## hexagonal LaZn$_{5}$ [P6/mmm]
PBE results
shear elastic modulus: 34.9 GPa
modulus of elasticity in tension: 90 GPa

## TiNiSi [P-62m]
r2SCAN results
shear elastic modulus: 109 GPa
modulus of elasticity in tension: 273 GPa

## TiMoB3 [Cmcm]
r2SCAN results
shear elastic modulus: 237.7 GPa
modulus of elasticity in tension: 561 GPa

## Ni3Pd3BAs2 [P-62m]
r2SCAN results
shear elastic modulus: 63 GPa
modulus of elasticity in tension: 169 GPa

## cubic GdLuAl$_{4}$ [F$\bar{4}$3m]
r2SCAN results
shear elastic modulus: 69 GPa
modulus of elasticity in tension: 164 GPa

## NbVB4 [Immm], no spin
r2SCAN results
shear elastic modulus: 229 GPa
modulus of elasticity in tension: 544 GPa

## cubic PdHgSn [F$\bar{4}$3m]
r2SCAN results
shear elastic modulus: 14.1 GPa
modulus of elasticity in tension: 39.9 GPa

## B2 CoGa [Pm-3m], no spin
r2SCAN results
shear elastic modulus: 95 GPa
modulus of elasticity in tension: 247 GPa

## cubic Ce$_{3}$Ga [Pm$\bar{3}$m]
r2SCAN results
shear elastic modulus: 32 GPa
modulus of elasticity in tension: 76 GPa

## hexagonal CeNi$_{4}$Zn [P$\bar{6}$m2]
r2SCAN results
shear elastic modulus: 61.8 GPa
modulus of elasticity in tension: 162 GPa

## GdCuPb [P63/mmc]
r2SCAN results
shear elastic modulus: 44 GPa
modulus of elasticity in tension: 109 GPa

## monoclinic Na$_{2}$LiNbO$_{4}$ [P2$_{1}$]
r2SCAN results
shear elastic modulus: 17.4 GPa

## hexagonal LiAuGa [P$\bar{6}$2m]
r2SCAN results
shear elastic modulus: 26 GPa
modulus of elasticity in tension: 70 GPa

## tetragonal LaScGe [I4/mmm]
r2SCAN results
shear elastic modulus: 43 GPa
modulus of elasticity in tension: 106 GPa

## monoclinic AgBO$_{2}$ [P2$_{1}$/c]
r2SCAN+rVV10 results
shear elastic modulus: 29 GPa
modulus of elasticity in tension: 75 GPa

## monoclinic Ca$_{3}$Si$_{2}$P$_{4}$ [P2$_{1}$/c]
r2SCAN results
shear elastic modulus: 45 GPa
modulus of elasticity in tension: 109 GPa

## tetragonal AgAuF$_{4}$ [I4/mcm]
r2SCAN+rVV10 results
shear elastic modulus: 16 GPa
modulus of elasticity in tension: 45 GPa

## rhombohedral FeAl$_{3}$O$_{6}$ [R32]
r2SCAN+U results
shear elastic modulus: 139.3 GPa
modulus of elasticity in tension: 351 GPa

## orthorhombic LiSbO$_{3}$ [Pnna]
r2SCAN results
shear elastic modulus: 70.8 GPa
modulus of elasticity in tension: 176 GPa

## monoclinic Ge$_{2}$SiO$_{6}$ [C2]
r2SCAN+rVV10 results
shear elastic modulus: 32 GPa
modulus of elasticity in tension: 79 GPa

## rhombohedral Mg$_{6}$O$_{5}$(OH)$_{2}$ [R$\bar{3}$m]
r2SCAN+rVV10 results
shear elastic modulus: 91 GPa
modulus of elasticity in tension: 217 GPa

## trigonal AgAlS$_{2}$ [P3m1]
r2SCAN+rVV10 results
shear elastic modulus: 33 GPa
modulus of elasticity in tension: 89 GPa

## VMo2N3 [P-6m2]
r2SCAN results
shear elastic modulus: 258 GPa
modulus of elasticity in tension: 628 GPa

## MgIr3Pt2Zn4 [P4/mmm]
r2SCAN results
shear elastic modulus: 84 GPa
modulus of elasticity in tension: 220 GPa

## tetragonal Pt$_{2}$Sb [I4/mcm]
r2SCAN results
shear elastic modulus: 41 GPa
modulus of elasticity in tension: 113 GPa

## hexagonal Mg$_{2}$VB$_{6}$ [P6/mmm]
PBE results
shear elastic modulus: 172 GPa
modulus of elasticity in tension: 394 GPa

## trigonal Ti$_{6}$GaSn [P$\bar{3}$m1]
PBE results
shear elastic modulus: 23 GPa
modulus of elasticity in tension: 65 GPa

## CuAl2-type Zr$_{2}$Ni
PBE results
shear elastic modulus: 20 GPa
modulus of elasticity in tension: 56 GPa
experiment: Zr2Ni (I4/mcm): Young's modulus 76.82 GPa (polycrystal, film, nanoindentation)

## orthorhombic Al$_{3}$O$_{3}$N [Ima2]
r2SCAN results
shear elastic modulus: 143 GPa
modulus of elasticity in tension: 355 GPa
experiment: Al3O3N (spinel, Fd-3m): Young's modulus 330 GPa (298 K)

## orthorhombic KB$_{3}$CN$_{2}$ [Amm2]
r2SCAN results
shear elastic modulus: 60 GPa
modulus of elasticity in tension: 151 GPa

## Ni4ZnP3 [Pm]
r2SCAN results
shear elastic modulus: 64 GPa
modulus of elasticity in tension: 168 GPa

## hexagonal LuOs$_{3}$B$_{2}$ [P6/mmm]
PBE results
shear elastic modulus: 131 GPa
modulus of elasticity in tension: 337 GPa